First-principles data

A neutral S vacancy (site 1 of 4) in MgZn3S4 (space group P3m1) (32-atom cell, from the pure elements) was studied in DFT (PBE), where its formation energy equals 3.7 eV.
The (010) surface of SnSi3 (space group Fmm2) (19.2 Å film, hydrogen-capped) was studied in SCAN, where its calculated electronic band gap equals 0.6 eV.
Within PBE+D3(BJ), Sb substituting for Cd in MgCdCl4 (space group C2/m) (1 in 6) is found to have a substitutional energy of 2.6 eV.
A neutral vacant germanium site (VGe) (next to 3 Ge and 1 Si) in Ge3Si2C (space group P3m1) (supercell of 24 atoms) was studied in DFT-LDA (remark: doubtful), where its mean density of states in a window of roughly ±0.4 eV centred on EF equals 0.244 states/eV per atom.
Within DFT (PBEsol), an oxygen dopant on a nitrogen site (ON) (next to 2 Nb and 4 Ta) in TaNb3CN3 (space group Pmm2) (with 8.33% oxygen) is found to have a mean density of states in a window of roughly ±0.4 eV centred on EF of 0.296 states/eV per atom.
hcp Ti (11-20) (5.9 Å thin film) was studied in DFT (PBEsol) (remark: doubtful), where its mean density of states in a window of roughly ±0.2 eV centred on EF equals 1.246 states/eV per atom.
A neutral sulfur-on-platinum antisite defect (SPt) in SnPtS4 (space group P3m1) (supercell of 24 atoms) was studied in HSE06@PBE (remark: doubtful: the step to a band edge, which was taken from another method's bands, may not hold here), where its calculated largest energy gap near the Fermi level equals 0.695 eV and its calculated E_LUMO − E_HOMO equals 0.695 eV.
A neutral carbon-on-nitrogen antisite defect (CN) in Hf4Al2CN (space group P-3m1) (supercell size: 32 atoms, reference: pure elements) was studied in PET-OMAD-S (machine-learned potential), where its formation energy equals 1.5 eV.
Experimentally, LiAsSe2 (Cc) has a band gap of 1.06 eV (powder). LiAsSe2 (space group C2/m) was studied in HSE06@PBE, where its calculated minimum direct band gap equals 0.318 eV.
Within DFT-LDA, the (100) surface of GaInAlN3 (space group C2/m) (7.5 Å film) is found to have a CBM depth below vacuum of 6.6 eV.
Experiment gives BN (cubic, F-43m) an electron affinity of -0.3 eV. A 2D sheet of r-BN (space group R3m) (3-layer) was studied in DFT-LDA (remark: doubtful), where its CBM depth below vacuum equals 1.8 eV.
Within PET-OMat-S (machine-learned potential), Pb4Sn4S4Te3Se (space group R3m) is found to have a ΔHf of -0.4 eV per atom.
Within DFT-LDA, a (111) film of AuIn2 (about 11 Å thick, with Sn for the outermost In) (remark: doubtful) is found to have a mean density of states in a window of roughly ±0.2 eV centred on EF of 0.393 states/eV per atom.
Sb substituting for Mg (site 2 of 3) in Mg3Cd3SeTe5 (space group P3m1) (1 in 9) was studied in r2SCAN meta-GGA (remark: doubtful: the moment doesn't fit the electron count, so bands are partly filled on this k-mesh), where its total spin magnetic moment of the cell equals 0.780 μB and its max. atomic spin moment ms equals 0.223 μB.
NbV4Si3 (space group I4/mcm) was studied in vdW-DF2, where its calculated electronic band gap equals 0.0 eV.
Within DFT (PBEsol), the (100) surface of WMnCo2P2 (space group Pmn21) (3.5 Å film) is found to have a mean density of states in a window of roughly ±0.2 eV centred on EF of 0.832 states/eV per atom, a spin polarization near EF of -28.03 % and a max. atomic spin moment ms of 2.822 μB.